DFT results

Task: estimate the PBE+D3(BJ) result for Bi2Sb2Se3Te3 [P1, No. 1].
Answer: cell parameter a 4.206 Å, unit-cell parameter b 7.282 Å and unit cell dimension c 10.02 Å

Q: What does GGA-PBEsol give for In5AlN6 [P-4m2, No. 115]?
A: The cell parameter a is 3.449 Å and the unit cell dimension c is 14.68 Å.

Task: estimate the GGA-PBEsol result for hexagonal La2O3 [P-3m1, No. 164] (+1.5% biaxial strain in the (0001) plane).
Answer: cell parameter a 3.963 Å and unit cell dimension c 5.941 Å
In experiments on unstrained La2O3 (D5_2 type, P-3m1), a = 3.94, c = 6.14 Å.

Task: estimate the GGA-PBE result for Cd2HgZn2S5 [R3m, No. 160].
Answer: cell parameter a 4.054 Å, unit cell dimension c 50.22 Å, D_calc 4.993 g/cc, mean nearest-neighbour distance 2.455 Å and shortest interatomic distance 2.347 Å

Task: estimate the r2SCAN meta-GGA result for TiMo [Pm-3m].
Answer: cell parameter a 3.155 Å

Task: estimate the GGA-PBE result for TlGaTe2 [I4/mcm, No. 140].
Answer: cell parameter a 8.625 Å, unit cell dimension c 6.911 Å, D_calc 6.838 g/cc, mean nearest-neighbour distance 2.876 Å and average distance d_avg from Ga to the 4 nearest atoms 2.683 Å
Measurements on TlGaTe2 (I4/mcm) find a = 8.43, c = 6.858 Å (TlSe type, 298 K, X-ray powder diffraction).

Task: estimate the GGA-PBEsol result for Na2CuTiS4 [P-6m2].
Answer: cell parameter a 4.002 Å and unit cell dimension c 11.73 Å

Task: estimate the GGA-PBE result for L12 Ni3Fe [Pm-3m].
Answer: cell parameter a 3.541 Å, D_calc 8.671 g/cc, mean nearest-neighbour distance 2.504 Å and shortest interatomic distance 2.504 Å
In experiments on Ni3Fe (Pm-3m), a = 3.54 Å (L1_2).

Q: What does GGA-PBEsol give for TiSi2O6 [C222]?
A: The cell parameter a is 5.150 Å, the unit-cell parameter b is 9.424 Å and the unit cell dimension c is 5.818 Å.

Q: What does GGA-PBEsol give for a tellurium-for-bromine substitution (Te_Br) in rock-salt LiBr (1 of 16 replaced)?
A: The cell parameter a is 5.445 Å, the average nearest-neighbor distance at the 6-coordinate dopant site is 2.826 Å and the ΔV_atom/V_atom is 1.942 %.

Task: estimate the GGA-PBEsol result for a mercury-for-aluminum substitution (Hg_Al) (site 3 of 5) in ordered Sc0.125Al0.875N [Cm, No. 8] (with 14.3% mercury).
Answer: cell parameter a 10.26 Å, unit-cell parameter b 6.426 Å, unit cell dimension c 5.620 Å, average nearest-neighbor distance at the 4-coordinate dopant site 2.226 Å and ΔV_atom/V_atom 6.311 %

Task: estimate the GGA-PBEsol result for a film with its surfaces parallel to the (110) planes of Cd2As2O7 (ca. 11 Å thick).
Answer: cell parameter a 4.906 Å, unit-cell parameter b 5.734 Å, mean nearest-neighbour distance 1.803 Å and thickness t measured between outermost atomic centres 10.02 Å

Task: estimate the GGA-PBEsol result for L12 LuPd3.
Answer: cell parameter a 4.018 Å
When it is measured, a = 4.036 Å (diffraction).

Q: What does GGA-PBEsol give for W substituting for Ta (site 2 of 2) in NaLiTa2O6 [R3] (1 in 8)?
A: The cell parameter a is 5.353 Å, the unit cell dimension c is 13.68 Å, the average nearest-neighbor distance at the 6-coordinate dopant site is 1.941 Å and the ΔV_atom/V_atom is -0.018 %.

Task: estimate the GGA-PBEsol result for an antimony-for-zinc substitution (Sb_Zn) in MgCd2ZnS4 [P3m1, No. 156] (1 of 4 replaced).
Answer: cell parameter a 4.067 Å, unit cell dimension c 13.08 Å, average nearest-neighbor distance at the 4-coordinate dopant site 2.728 Å and ΔV_atom/V_atom 2.671 %

Task: estimate the GGA-PBE result for a zirconium-for-tantalum substitution (Zr_Ta) in Ta2O5 [Cmmm, No. 65] (1 of 8 replaced).
Answer: cell parameter a 3.893 Å, unit-cell parameter b 13.23 Å, unit cell dimension c 3.909 Å, average nearest-neighbor distance at the 6-coordinate dopant site 2.100 Å and ΔV_atom/V_atom 1.632 %

Task: estimate the r2SCAN meta-GGA result for Cs2Al2As2O7 [C2, No. 5].
Answer: cell parameter a 11.44 Å, unit-cell parameter b 8.916 Å and unit cell dimension c 5.490 Å

Q: What does PBE+D3(BJ) give for a rhodium-for-platinum substitution (Rh_Pt) (next to 6 Se) in Pt3S2Se4 [P-3m1, No. 164] (1 of 12 replaced)?
A: The cell parameter a is 3.702 Å, the unit cell dimension c is 14.28 Å, the average nearest-neighbor distance at the 6-coordinate dopant site is 2.477 Å and the ΔV_atom/V_atom is -0.659 %.

Q: What does GGA-PBE give for Zn substituting for Mn in Sc2MnSe4 [I41/amd] (1 in 4)?
A: The cell parameter a is 7.872 Å, the unit cell dimension c is 11.12 Å, the average nearest-neighbor distance at the 4-coordinate dopant site is 2.501 Å and the ΔV_atom/V_atom is -0.472 %.

Task: estimate the PBE+D3(BJ) result for a scandium-for-zirconium substitution (Sc_Zr) in HfZr2Se6 [P-3m1, No. 164] (1 of 8 replaced).
Answer: cell parameter a 3.734 Å, unit cell dimension c 17.93 Å, average nearest-neighbor distance at the 6-coordinate dopant site 2.678 Å and ΔV_atom/V_atom -1.151 %

Q: What does GGA-PBEsol give for Eu substituting for In in InAl3Ga2N6 [Cm] (1 in 4)?
A: The cell parameter a is 16.77 Å, the unit-cell parameter b is 3.198 Å, the unit cell dimension c is 5.202 Å, the average nearest-neighbor distance at the 4-coordinate dopant site is 2.227 Å and the ΔV_atom/V_atom is 0.876 %.

Task: estimate the GGA-PBE result for GaAl3PAs3 [Cm, No. 8].
Answer: cell parameter a 13.31 Å, unit-cell parameter b 4.018 Å, unit cell dimension c 6.951 Å, D_calc 3.687 g/cc, mean nearest-neighbour distance 2.435 Å and interaxial angle β in the conventional cell 100.1 °

Q: What does GGA-PBEsol give for RhLiPb4 [I422, No. 97]?
A: The cell parameter a is 6.846 Å, the unit cell dimension c is 5.698 Å, the D_calc is 11.67 g/cc, the mean nearest-neighbour distance is 2.901 Å and the average distance d_avg from Li to the 10 nearest atoms is 2.911 Å.

Task: estimate the GGA-PBEsol result for NbSF2 [P4/mmm, No. 123].
Answer: cell parameter a 4.052 Å and unit cell dimension c 4.677 Å

Q: What does GGA-PBE give for a zinc-for-aluminum substitution (Zn_Al) (site 2 of 2) in ordered Ga0.6Al0.4Sb [Cm, No. 8] (1 of 6 replaced)?
A: The cell parameter a is 7.620 Å, the unit-cell parameter b is 4.404 Å, the unit cell dimension c is 18.02 Å, the average nearest-neighbor distance at the 4-coordinate dopant site is 2.648 Å and the ΔV_atom/V_atom is -0.547 %.

Q: What does GGA-PBEsol give for InGaAl2O6 [Cm, No. 8]?
A: The cell parameter a is 12.32 Å, the unit-cell parameter b is 3.067 Å and the unit cell dimension c is 5.890 Å.

Task: estimate the DFT-LDA result for WO3 [P4/nmm, No. 129] (-0.8% biaxial strain in the (001) plane).
Answer: cell parameter a 5.263 Å and unit cell dimension c 3.902 Å
Experimentally, unstrained WO3 (tetragonal, P4/nmm) has a = 5.25, c = 3.915 Å (above 700 °C).

Task: estimate the r2SCAN+D3(BJ) result for BiSb3SeTe5 [Cm, No. 8].
Answer: cell parameter a 7.387 Å, unit-cell parameter b 4.267 Å and unit cell dimension c 20.66 Å

Q: What does GGA-PBEsol give for a boron-for-silicon substitution (B_Si) (site 3 of 3) in ordered Sn0.125Si0.375Ge0.5 [C2, No. 5] (1 of 12 replaced)?
A: The cell parameter a is 7.952 Å, the unit-cell parameter b is 22.50 Å, the unit cell dimension c is 5.603 Å, the average nearest-neighbor distance at the 4-coordinate dopant site is 2.120 Å and the ΔV_atom/V_atom is -2.708 %.

Task: estimate the GGA-PBEsol result for SnGe5Se2Te4 [Cm, No. 8].
Answer: cell parameter a 21.37 Å, unit-cell parameter b 4.129 Å, unit cell dimension c 7.330 Å and interaxial angle β in the conventional cell 109.2 °

Task: estimate the GGA-PBEsol result for Hf substituting for Ti (next to 2 C and 4 N) in Ti5C2N3 [I4/mmm] (20% Hf).
Answer: cell parameter a 3.046 Å, unit cell dimension c 21.63 Å, average nearest-neighbor distance at the 6-coordinate dopant site 2.188 Å and ΔV_atom/V_atom 5.324 %

Task: estimate the DFT-LDA result for a carbon-for-nitrogen substitution (C_N) (site 5 of 6) in ordered In0.5Ga0.5N [P3m1, No. 156] (1 of 18 replaced).
Answer: cell parameter a 3.317 Å, unit cell dimension c 16.44 Å, average nearest-neighbor distance at the 4-coordinate dopant site 2.051 Å and ΔV_atom/V_atom 0.425 %